C7H7Cl2CuNO (P-1): theory against experiment

Volume
- calculated, r²SCAN+rVV10: 10.87 Å³/atom
- measured: 11.59 Å³/atom (297 K, diffraction)